Computed values

DFT (PBE) gives WTi3Si3Ge (space group Pm) a density of states within about 0.2 eV of the Fermi level of 0.524 states/eV per atom.

DFT (PBE) predicts that α-zirconium has a density of states within about 0.2 eV of the Fermi level of 1.012 states/eV per atom, a shear modulus (Hill average) of 34.14 GPa, a Young's modulus (Hill average) of 91.39 GPa, an elastic constant C11 of 144.2 GPa, an elastic constant C12 of 65.52 GPa and an elastic constant C13 of 66.58 GPa. When Zr (P63/mmc) is measured, the shear modulus is 36.3 GPa (sound velocities), the Young's modulus is 96.5 GPa (tempered at 650 F), the C11 is 144 GPa (hexagonal, single crystal, 298 K), the C12 is 72.8 GPa (hcp, single crystal, 298 K) and the C13 is 65.4 GPa (single crystal, 300 K).

r²SCAN+rVV10 predicts that Ga3AlN2P2 (space group Cm) (-2.4% uniaxial strain along [010]) has a density of states within about 0.2 eV of the Fermi level of 0.035 states/eV per atom.

DFT (r2SCAN) gives Cr3Ge (space group Pm-3m) (-1.5% biaxial strain in the (111) plane) (remark: doubtful: the average over energy may be far from the value at the Fermi level itself, and can even change the other way) a density of states within about 0.2 eV of the Fermi level of 1.124 states/eV per atom.